Calculated properties

[SevenNet-0 (machine-learned potential)] Zn₂SSe in P6̄m2, at 4 GPa: mean atomic volume = 17.3 Å³ per atom
[PET-OMat-S (machine-learned potential)] CuSbS₂ in Pnma: mean atomic volume = 21.2 Å³ per atom [expt.: volume 20.70 Å³/atom (diffraction)]